- AuIn₄Ti₅ in P4/mmm: DFT (PBEsol) density of states within about 0.4 eV of the Fermi energy 0.922 states/eV per atom
- Au₂Bi₄Rh in C2/m, neutral rhodium vacancy, 28-atom cell: BLYP density of states within about 0.4 eV of the Fermi energy 0.482 states/eV per atom
- (110)-oriented NiRuSb₂Ti₂ surface in I4̄2d, 6.3 Å film: DFT (PBEsol) surface energy per unit area 1.81 J/m2
- HMnNiO3 in Cmc21, Ag substituting for Mn, 1 in 4: DFT (PBEsol) (remark: doubtful: the moment doesn't fit the electron count, so bands are partly filled on this k-mesh) M_tot per cell 3.199 Bohr magnetons, largest on-site spin moment 3.105 Bohr magnetons
- SrO4Cl2 in Ccce, sheet, 1 layer: vdW-DF3-opt2 (remark: doubtful) directionally averaged hole effective mass (harmonic mean) 3.265 m_e
- (100)-oriented ordered Cs₀.₆Rb₀.₄I surface in C2/m, 15.3 Å film: HISS EA 1.67 eV
- Y2VIr2Rh in C2/m: PET-OMAD-S (machine-learned potential) E_f -0.73 eV per atom
- (001)-oriented wolframite-type gallium niobate surface, 12.4 Å film: TM EA 3.99 eV
- CuO₂Sr in Cmcm, cobalt dopant on a copper site, 1 in 8: DFT (PBEsol) (remark: doubtful) density of states within about 0.4 eV of the Fermi energy 0.267 states/eV per atom, spin polarization P close to the Fermi level -41.54 %, M_tot per cell 1.991 Bohr magnetons
- ε-indium monoselenide in P6̄m2: r2SCAN+rVV10 theoretical largest gap near EF 0.803 eV, theoretical HOMO-LUMO gap 0.803 eV; vs experiment: band gap = 1.31 eV (4 K, near-band-edge photoluminescence peak)
- (010)-oriented ordered Sc₀.₇₅Ga₀.₂₅N surface in C2/m, 6.2 Å film: r2SCAN+rVV10+SOC EA 2.28 eV
- Rh₄TiV₃ in I4/mmm: RPA@r2SCAN (remark: doubtful: the cell and its end members may not have kept one structure) ΔE_mix vs. P4/mmm TiRh and P4/mmm VRh 1.998 meV atom⁻¹
- FeSi-type ruthenium monosilicide in P2₁3, nickel dopant on a silicon site, 1 in 16: r2SCAN+rVV10 substitutional energy 2.25 eV
- C₆Ti₅Zr in C2/m: rev-vdW-DF2 density of states within about 0.4 eV of the Fermi energy 0.166 states/eV per atom
- AgCu5Zn4 in P4/mmm, (101) surface, 5.7 Å film: HSE12s theoretical band gap 0.00 eV
- Mo₆NiPt in P4/mmm: HSE06 hybrid DFT density of states within about 0.4 eV of the Fermi energy 0.680 states/eV per atom
- (101)-oriented Ba₅MgSr₄ surface in P4/mmm, 12.9 Å film: DFT (PBEsol) surface energy per unit area 0.45 J/m2
- Au₂Cu₂InSb in Imm2: r2SCAN meta-GGA crystal density 11.63 g/cm³, average nearest-neighbour interatomic distance 2.711 Å, a 5.430 Å, unit-cell edge length b 5.638 Å, unit-cell edge length c 7.068 Å, average distance between Cu and its 6 nearest neighbours 2.663 Å
- molybdenum mononitride (MoN) in P6₃/mmc, iron dopant on a molybdenum site (site 2 of 2), 1 in 16: r2SCAN meta-GGA substitutional energy 0.85 eV
- ZrTiTa12W2 in Fm-3: SCAN+rVV10 theoretical band gap 0.00 eV
- TiRu3Al2 in P4/mmm, (101) surface, 11.4 Å film: DFT-LDA density of states within about 0.2 eV of the Fermi energy 0.633 states/eV per atom
- BiInS, sheet: HISS theoretical largest gap near EF 2.172 eV, theoretical HOMO-LUMO gap 2.172 eV
- BaMnRhP2 in I-4m2, neutral Ba vacancy, 25-atom cell, from the pure elements: HSE06 hybrid DFT (remark: doubtful: it includes the strain energy of another functional's geometry) E_form -1.82 eV
- BiCu₂LaO₂Se₂ in P4mm, antimony dopant on a bismuth site, 1 in 4: DFT (PBEsol) substitutional energy 0.16 eV
- Mo₆NbTaTi in Fmm2: HSE12s density of states within about 0.2 eV of the Fermi energy 0.590 states/eV per atom
- Fe₁₃Ge₃ in Pm3̄m: PBEsol+DMFT largest long-lived d-shell local moment in the paramagnetic state 2.425 Bohr magnetons, largest instantaneous d-electron local moment 2.654 Bohr magnetons
- CrMoCN in P3m1: PET-OMat-S (machine-learned potential) lowest ω_opt(Γ) (< 0 if imaginary) 169.8 1/cm
- nickel perrhenate (NiRe₂O₈) in P3̄m1: PBEsol+DMFT largest long-lived d-shell local moment in the paramagnetic state 1.812 Bohr magnetons, largest instantaneous d-electron local moment 1.876 Bohr magnetons
- GaPt₁₂Y₃ in P4/mmm, neutral platinum vacancy (site 1 of 5), 32-atom cell: r2SCAN meta-GGA density of states within about 0.4 eV of the Fermi energy 0.579 states/eV per atom
- ordered Ga₀.₆₂₅Al₀.₃₇₅As₀.₂₅Sb₀.₇₅ in Pm, carbon dopant on an arsenic site (next to 2 Al and 2 Ga), 1 in 4: vdW-DF2 theoretical HOMO-LUMO gap 0.000 eV
- (112̄0)-oriented InMg₂Ni₃ surface in P6₃/mmc, 7.6 Å film: r2SCAN+rVV10 theoretical band gap 0.00 eV
- niobium monoxide (NbO) in Pm3̄m, copper dopant on a niobium site, 1 in 12: r2SCAN meta-GGA a 4.206 Å, average bond length at the dopant site (4 nearest neighbors) 2.139 Å, lattice volume change on a per-atom basis -0.832 %